Calculated properties

Compound & Space group & System & Functional & Remark & Result & expt. \\
\hline
Sc₂YN₃ & No. 71 & pressure: 2 GPa & PBE & - & V/N 12.5 Å³/atom & - \\
AlAuSe₂ & No. 164 & - & r²SCAN & - & ΔE_f -0.34 eV per atom & - \\
B3 magnesium oxide & - & - & GW (G0W0 from PBE) & - & theoretical direct gap E_g,dir 5.996 eV & MgO (Fm-3m): band gap = 7.8 eV (direct) \\
AuKTe₅ & No. 72 & - & PBE & - & crystallographic density D_x 5.216 g/cm^3; average nearest-neighbor distance ⟨d_NN⟩ 2.843 Å; lattice parameter a 9.739 Å; b-axis length 12.48 Å; unit-cell edge length c 18.32 Å; average distance from the Te site to its 2 nearest neighbors 2.755 Å & - \\
B2 CoFe & Pm-3m & - & PBEsol & - & total magnetic moment per atom 2.24 μB per atom & saturation moment per atom = 2.4 μB (nearly complete atomic order) \\
PZT 50/50 & No. 99 & - & r²SCAN0 & - & theoretical E_gap 4.77 eV & - \\
Mo4S6SeTe & Pm & - & HSE06@PBE & - & theoretical direct gap E_g,dir 1.646 eV & - \\
ScInSe2Te & - & sheet & PBEsol & doubtful & ionisation energy 5.02 eV & - \\
ordered In₀.₂Ga₀.₈P & No. 82 & - & PBEsol & - & bulk modulus K 80 GPa & - \\
MoWGeSi₃ & No. 38 & under uniaxial strain of +3% in the [100] direction & WC & doubtful & DOS near E_F (about ±0.2 eV) 0.111 states/eV per atom & - \\
Zr₂Ag & No. 139 & - & r²SCAN & - & V/N 21.3 Å³/atom & volume = 21.08 Å³/atom (diffraction) \\
TaHf & No. 164 & - & PBE+D3(BJ)-ATM+SOC & - & DOS near E_F (about ±0.2 eV) 1.539 states/eV per atom; avg. Fermi velocity v_F 2.804 10⁵ m/s & - \\
Rb₄HCl₃ & No. 123 & (100) in-plane biaxial strain of -1% & PBE & - & E_strain 1.048 meV atom⁻¹; average in-plane stress (tensile positive) -0.270 GPa & - \\
NbZr₄HfN₆ & No. 8 & - & LAK & - & DOS near E_F (about ±0.4 eV) 0.340 states/eV per atom & - \\
SnGe4S5 & R3m & - & PET-OMat-S (machine-learned potential) & - & Hill shear modulus 21.66 GPa; Hill Young's modulus E_H 54.19 GPa; second-order elastic constant C11 83.28 GPa; second-order elastic constant C12 23.91 GPa; second-order elastic constant C13 27.98 GPa; second-order elastic constant C33 33.50 GPa & - \\
yttrium nickel borocarbide & No. 139 & (110) in-plane biaxial strain of -1.5% & PBEsol & - & lattice parameter a 3.499 Å; unit-cell edge length c 10.15 Å; crystallographic density D_x 6.413 g/cm^3; average nearest-neighbor distance ⟨d_NN⟩ 1.830 Å; smallest first-neighbour distance of nickel 2.042 Å; maximum first-shell Ni–neighbour separation r_max 2.042 Å & unstrained YNi2B2C (I4/mmm): a = 3.529, c = 10.538 Å (300 K) \\
Ga5Al3N8 & Cm & +2.4% biaxial strain in the (001) plane, other dimensions held & HSE06@PBE & - & theoretical direct gap E_g,dir 3.375 eV & - \\
ordered Mg₀.₅Zn₀.₅O & No. 115 & pressure: 8 GPa & PBEsol & - & theoretical direct gap E_g,dir 2.052 eV & Mg0.5Zn0.5O (alloy, P63mc): band gap = 4.5 eV (film) \\
Re₂Gd₅B₂C₅ & No. 65 & - & PBE+U & - & lattice parameter a 8.107 Å; b-axis length 15.29 Å; unit-cell edge length c 3.454 Å & - \\
Al₂Ga₂P₃As & No. 38 & under uniaxial strain of -2.4% in the [010] direction & PBE & without LO-TO splitting & ω_max(Γ) 433 cm⁻¹ & - \\
titanium(III) oxide & No. 166 & pressure: 6 GPa & GLLB-SC & - & theoretical direct gap E_g,dir 1.648 eV & - \\
ZrHfSr₂O₆ & No. 83 & in the unit cell of Sr₂HfTiO₆ & r²SCANh & - & theoretical direct gap E_g,dir 5.102 eV & - \\
CrSb & P63/mmc & on the lattice of CrAs & LDA (VWN) & - & total magnetic moment per atom 0.87 μB per atom & - \\
ZnNa₂O₂ & No. 14 & - & PBE & - & ΔE_f -1.35 eV per atom & ZnNa2O2 (phase not stated): formation enthalpy = -188 kcal/mol (298 K) \\
Ta₃Ti₃C₄Si₂ & No. 156 & (0001) in-plane biaxial strain of +0.8% & PET-OMat-S (machine-learned potential) & - & V/N 12.7 Å³/atom & - \\
zirconium ditelluride & - & nanosheet & PBE & without LO-TO splitting & ω_max(Γ) 208 cm⁻¹ & - \\
Zn₃Hg₃Sn₂S₈ & No. 156 & - & PW91 & - & theoretical E_gap 0.00 eV & - \\
NbTaO₅ & No. 10 & - & PBEsol & - & V/N 12.2 Å³/atom & - \\
thortveitite-type indium germanate & - & uniaxial [010] strain of +2%, laterally clamped & PBEsol+D3(BJ) & - & theoretical direct gap E_g,dir 1.830 eV & unstrained In2Ge2O7 (C2/m): band gap = 4.43 eV \\
SnCd₂SiN₄ & No. 7 & in the unit cell of Zn₂SnSiN₄ & HSE06@PBE & - & theoretical direct gap E_g,dir 2.275 eV & - \\
V2SSe3 & P3m1 & +2% biaxial strain in the (0001) plane, other dimensions held & PBE & - & DOS near E_F (about ±0.2 eV) 0.377 states/eV per atom; spin polarization ratio near the Fermi energy -41.75 %; largest atomic spin magnetic moment 0.839 μ_B & - \\
CsTe₂Se₆ & No. 166 & - & rSCAN & - & DOS near E_F (about ±0.4 eV) 0.450 states/eV per atom & - \\